Calculated properties

r2SCAN+rVV10 run on SnBrF (space group Cmce) finished: theoretical smallest valence-to-conduction band separation at the same k-point = 3.15 eV
HSE06 run on LuBr3 (space group R-3c) finished: theoretical smallest valence-to-conduction band separation at the same k-point = 5.22 eV
HSE06 run on W4Si8N16Se3 (space group P-1) finished: theoretical smallest valence-to-conduction band separation at the same k-point = 2.47 eV
r2SCAN+rVV10 run on Hf2TeBr6 (space group C2/m), ISPIN = 1 finished: theoretical smallest valence-to-conduction band separation at the same k-point = 1.67 eV
HSE06 run on K2Na3Te3 (space group I4/m) finished: theoretical smallest valence-to-conduction band separation at the same k-point = 0.81 eV
PBE run on Al3C2N3 (space group Cm) finished: theoretical smallest valence-to-conduction band separation at the same k-point = 1.27 eV
PBE run on wurtzite CdSe (space group P63mc) finished: theoretical smallest valence-to-conduction band separation at the same k-point = 0.54 eV; vs measured: band gap 1.74 eV (hexagonal)
HSE06 run on germanium diiodide (space group Fd-3m) finished: theoretical smallest valence-to-conduction band separation at the same k-point = 3.01 eV; vs measured: GeI2 (P-3m1): band gap 2.59 eV (optical measurement)
HSE06 run on Sr2Lu2O5 (space group Cmcm) finished: theoretical smallest valence-to-conduction band separation at the same k-point = 4.95 eV, crystallographic density Dx = 7.49 g/cc, ΔE vs. competing phases = 48 meV atom⁻¹
HSE06 run on cadmium hafnium bromide CdHfBr6 (space group P-31c) finished: theoretical smallest valence-to-conduction band separation at the same k-point = 4.02 eV
HSE06 run on silver mercury sulfide Ag2HgS2 (space group P21/c) finished: theoretical smallest valence-to-conduction band separation at the same k-point = 1.59 eV
r2SCAN0 run on cubic cesium calcium bromide finished: theoretical smallest valence-to-conduction band separation at the same k-point = 7.00 eV, crystallographic density Dx = 3.70 g/cc, ΔE vs. competing phases = -10 meV atom⁻¹; vs measured: CsCaBr3 (Pm-3m): density 3.72 g/cm³ (Eu2+-doped)
HSE06 run on sodium radium antimonide Na2RaSb2 (space group I4/mmm) finished: theoretical smallest valence-to-conduction band separation at the same k-point = 0.42 eV
HSE06 run on Lu2(O2)3 (space group P63/mmc) finished: theoretical smallest valence-to-conduction band separation at the same k-point = 4.49 eV
HSE06 run on BeAl2SiP4 (space group Pc) finished: theoretical smallest valence-to-conduction band separation at the same k-point = 2.29 eV
HSE06 run on mercury(II) bromide iodide (space group Pmn21) finished: theoretical smallest valence-to-conduction band separation at the same k-point = 2.49 eV; vs measured: HgIBr (alloy, Cmc21): band gap 2.7 eV (approximate absorption edge from UV-vis diffuse reflectance)
HSE06 run on holmium silver selenide HoAgSe2 (space group P2/m) (remark: 4f levels left out) finished: theoretical smallest valence-to-conduction band separation at the same k-point = 2.44 eV
HSE06 run on LaTaO4 (space group Cmc21) finished: theoretical smallest valence-to-conduction band separation at the same k-point = 5.02 eV
r²SCAN run on sodium copper manganese sulfide NaCuMnS2 (space group Fdd2) finished: theoretical smallest valence-to-conduction band separation at the same k-point = 1.79 eV
r2SCAN+rVV10 run on potassium bromate (space group R3m) finished: theoretical smallest valence-to-conduction band separation at the same k-point = 4.01 eV
r2SCANh run on Sc3AlO6 (space group R3) finished: theoretical smallest valence-to-conduction band separation at the same k-point = 6.03 eV, crystallographic density Dx = 3.99 g/cc
HSE06 run on K-Pd-Sn compound K4PdSn4 (space group I-4) finished: theoretical smallest valence-to-conduction band separation at the same k-point = 0.79 eV
HSE06 run on RbCuO2 (space group Pmmm) finished: theoretical smallest valence-to-conduction band separation at the same k-point = 2.88 eV
HSE06 run on rubidium lithium scandium fluoride Rb2LiScF6 (space group Fm-3m) finished: theoretical smallest valence-to-conduction band separation at the same k-point = 9.39 eV
r²SCAN run on KAg2BS3 (space group P2/c) finished: theoretical smallest valence-to-conduction band separation at the same k-point = 2.11 eV
PBE run on CaF2 (space group P-62m) finished: theoretical smallest valence-to-conduction band separation at the same k-point = 6.94 eV; vs measured: CaF2 (fluorite, Fm-3m): smallest direct gap 11.7 eV (single crystal, Γ15-Γ1 interband transition, above exciton peak, reflection spectra)
HSE06 run on hafnium molybdate (space group P-3m1) finished: theoretical smallest valence-to-conduction band separation at the same k-point = 4.87 eV
PBE run on potassium lead lutetium fluoride KPbLuF6 (space group Amm2) finished: theoretical smallest valence-to-conduction band separation at the same k-point = 4.83 eV
PBE run on RbMnBr2Cl2 (space group R-3) finished: theoretical smallest valence-to-conduction band separation at the same k-point = 1.24 eV
r2SCANh run on LiAlTe2 (space group I-42d) finished: theoretical smallest valence-to-conduction band separation at the same k-point = 3.25 eV, crystallographic density Dx = 4.00 g/cc, ΔE vs. competing phases = -69 meV atom⁻¹
HSE06 run on yttrium fluorosulfide (space group P63/mmc) finished: theoretical smallest valence-to-conduction band separation at the same k-point = 4.39 eV, crystallographic density Dx = 3.92 g/cc, ΔE vs. competing phases = 24 meV atom⁻¹; vs measured: density 3.97 g/cm³ (hexagonal β, X-ray density)
HSE06 run on CoSbS3 (space group Pnma) finished: theoretical smallest valence-to-conduction band separation at the same k-point = 1.58 eV